- zinc-blende ZnS, +1.6% equibiaxial strain in (110): PET-MAD-S 1.6 (machine-learned potential) (remark: without LO-TO splitting) top zone-centre optical mode 270 cm⁻¹ [expt.: unstrained ZnS (F-43m): highest zone-centre phonon 277.5 cm⁻¹ (16 K, Raman scattering)]
- ZnSnP₂ (zinc tin phosphide) (space group P4̄m2, #115), +0.8% equibiaxial strain in (001): r2SCAN volume 22.7 A^3/atom
- La2Ta3NbRu6 (space group I4mm): PBEsol (remark: doubtful: the cell and its end members may not have kept one structure) energy relative to the composition-weighted average of LaNb₂Ru₃ and LaTa₂Ru₃ in their P4/mmm forms -0.615 meV per atom
- Cs₂Sr₂PAs (space group P4mm, #99): r2SCAN minimum optical phonon frequency ω_min at the Γ point (imaginary modes negative) 31.71 cm⁻¹, average κ_L at room temperature 1.030 W/mK, κ_L perpendicular to c at room temperature 1.225 W/mK, c-axis lattice thermal conductivity at room temperature 0.641 W/mK, orientation-averaged phonon thermal conductivity at room temperature for isotopically pure material 1.032 W/mK
- Be₄TeO₃ (space group P4̄3m, #215): rMS-RPBEl (remark: doubtful: the cell and its end members may not have kept one structure) energy relative to the composition-weighted average of BeTe and BeO in their F4̄3m forms 740.8 meV per atom
- TaTi₃Ge₂ (tantalum titanium germanide) (space group I4mm, #107): PBEsol mean density of states in a window of roughly ±0.2 eV centred on E_F 0.738 states/eV per atom, Hill-averaged shear modulus G_H 64.66 GPa, modulus of elasticity (Hill average) 170.6 GPa, elastic stiffness c11 203.2 GPa, elastic stiffness c12 151.2 GPa, elastic stiffness c13 98.63 GPa
- B8 BaO: AM05 volume 20.2 A^3/atom
- Ti3Co2Ir3 (space group P-62m), -2.4% uniaxial strain along [0001]: CHGNet 0.3.0 (machine-learned potential) minimum optical phonon frequency ω_min at the Γ point (imaginary modes negative) 57.12 cm⁻¹
- ZnAt₂ (space group P3̄m1, #164): rVV10 harmonic mean of the directional hole effective masses 0.469 m_e, Hill-averaged shear modulus G_H 6.95 GPa, modulus of elasticity (Hill average) 18.90 GPa, elastic stiffness c11 44.28 GPa, elastic stiffness c12 23.75 GPa
- Nb-V-In compound NbV₂In₃ (space group C2/m, #12): PBEsol mean density of states in a window of roughly ±0.2 eV centred on E_F 0.844 states/eV per atom, Hill-averaged shear modulus G_H 52.56 GPa, modulus of elasticity (Hill average) 139.7 GPa, ν_H 0.329, longitudinal sound velocity v_l (polycrystalline) 4.919 km s⁻¹, polycrystalline shear wave velocity 2.484 km s⁻¹
- Ca-Ir-Au compound Ca₃Ir₂Au (space group P4/mmm, #123): PBEsol elastic stiffness c44 46.34 GPa, ν_H 0.311, longitudinal sound velocity v_l (polycrystalline) 3.599 km s⁻¹, polycrystalline shear wave velocity 1.883 km s⁻¹, Debye temperature from elastic constants 231.1 K
- Ag₂HgSnS₄ (silver mercury tin sulfide) (space group I4̄2m, #121), uniaxially strained by +1% along [001]: r2SCAN lattice parameter a 5.731 Å, unit cell dimension c 12.06 Å, density 5.561 g/cc, average nearest-neighbor distance ⟨d_NN⟩ 2.476 Å, smallest first-neighbour distance of silver 2.549 Å, distance from silver to the furthest atom in its first coordination sphere 2.549 Å [expt.: unstrained Ag2HgSnS4 (orthorhombic): density 5.774 g/cm³ (calculated from lattice parameters, X-ray)]
- Pb₂STe (space group R3̄m, #166), 2 GPa: rVV10 minimum optical phonon frequency ω_min at the Γ point (imaginary modes negative) 54.38 cm⁻¹
- Pt-Rh compound Pt₃Rh (space group P6̄m2, #187), constrained to the Pt₃Au lattice: r2SCAN+rVV10 mean density of states in a window of roughly ±0.2 eV centred on E_F 1.267 states/eV per atom, mean Fermi speed 3.933 10⁵ m/s, electron spin polarization in an energy window around E_F -2.76 %, maximum atom-resolved spin moment 1.384 Bohr magnetons
- BaCu₂B₂ (barium copper boride) (space group I4/mmm, #139): PBEsol intrinsic resistivity at 300 K 16.2 micro-ohm cm
- Nb-In compound Nb₅In (space group P4/mmm, #123), +2.4% equibiaxial strain in (001): PBEsol minimum optical phonon frequency ω_min at the Γ point (imaginary modes negative) 91.32 cm⁻¹